half-Heusler BiCoHf, substitutional Fe on the Co site (FeCo), 1 in every 8 substituted by DFT-r2SCAN → lattice constant a 6.156 Å, mean distance from the doped site to its 8 nearest neighbours 2.680 Å, change in volume per atom 0.647 %
chalcopyrite silver gallium telluride by DFT-r2SCAN → volume 30.6 Å³ per atom [lab value: volume = 29.51 Å³/atom (diffraction)]
(100) tetragonal AsIn3P2 surface in I-4m2, no. 119, t_film = 4.3 Å by vdW-DF-cx → electron affinity 3.45 eV
(10-10) MgZn2-type BaMg2 surface, t_film = 11.2 Å by DFT (LDA) → work function 2.63 eV
(001) B1 yttrium mononitride surface, t_film = 9.7 Å by LAK → electron affinity 2.55 eV
tetragonal InN4Sc2Y in I-4m2, no. 119 by PET-OMAD-S (machine-learned potential) → shear modulus (Hill average) 117.8 GPa, Young's modulus (Hill average) 290.1 GPa, elastic constant C11 325.7 GPa, elastic constant C12 101.0 GPa, elastic constant C13 109.1 GPa, elastic constant C33 330.4 GPa
tetragonal LaPbSn2 in P4/mmm, no. 123 by vdW-DF (remark: doubtful: it includes the strain energy of another functional's geometry) → energy of formation -0.40 eV per atom
(11-20) trigonal ordered Sn0.25Si0.75 surface in P3m1, no. 156, hydrogen-terminated film, 8.0 Å thick by DFT-HSE06 → ionization potential 5.14 eV